Simulation summary

| Formula | Symmetry | Case | Functional | Remark | Result | measured |
|---|---|---|---|---|---|---|
| WMoSe4 | P-6m2 | - | GGA-PBEsol | - | calculated E<sub>g</sub> 0.85 eV | Mo0.5W0.5Se2 (monolayer, P63/mmc): optical gap = 1.57 eV (monolayer, 300 K, photoluminescence) |
| SbAsP2 | P1 | - | PBE+D3(BJ) | - | volume 21.3 Å³/atom | - |
| Mo<sub>2</sub>S<sub>3</sub>Se | - | freestanding sheet | GGA-PBEsol | doubtful: the gap is so narrow that the bands may be crossed or inverted | calculated minimum direct band gap 0.122 eV | - |
| orthorhombic ScHf<sub>2</sub>NbO<sub>8</sub> | Cmm2, #35 | - | GGA-PBE | - | harmonic mean of the directional hole effective masses 1.937 m0 | - |